DFT results

| crystal | space group | case | method | result | experimental value |
|---|---|---|---|---|---|
| Ca2NiC2 | P-3m1 | - | r2SCAN | DOS near EF (about ±0.2 eV) 0.480 states/eV per atom; G_Hill 23.72 GPa; VRH Young's modulus 64.73 GPa; polycrystalline Poisson's ratio ν (Hill average) 0.364 | - |
| CuAuYSi₂ | - | film, in (100) orientation,, approx. thickness 10 Å, Ag instead of the outermost Au | PBEsol | ⟨dNN⟩ 2.504 Å; vertical height h between the lowest and highest atoms 8.497 Å; distance from a substituted site to the nearest host atom in the film 2.468 Å | - |
| CrSiTe₃ | R3̄ | - | PET-OMat-S+D3(BJ) (machine-learned potential) | cell volume per atom 26 A^3/atom | - |
| Zn₂BaSb₂ | P4/nmm | (100) face, d_slab = 5.0 Å | r2SCAN | electron work function 3.9 eV | - |
| α-AlAgO₂ | - | substitutional Sb on the Al site, on 1 of 16 sublattice sites | PBEsol | computed widest band gap in the vicinity of the Fermi level 1.044 eV; computed occupied-unoccupied gap 0.044 eV | undoped AlAgO2 (R-3m): optical gap = 3.6 eV (powder, diffuse reflectance) |
| RuCeSi₃ | I4mm | (100) face, d_slab = 10.4 Å | r2SCAN | ⟨dNN⟩ 2.478 Å; height difference between the highest and lowest nuclei in the film 8.384 Å; shortest interatomic distance 2.284 Å | - |
| EuPd3 | Pm-3m | (111) surface, 9.5 Å film | HSE06 | computed VBM–CBM gap 0.0 eV | - |
| SrAl | - | (10-10) film, about 12 Å thick | HISS+SOC | DOS near EF (about ±0.2 eV) 0.635 states/eV per atom | - |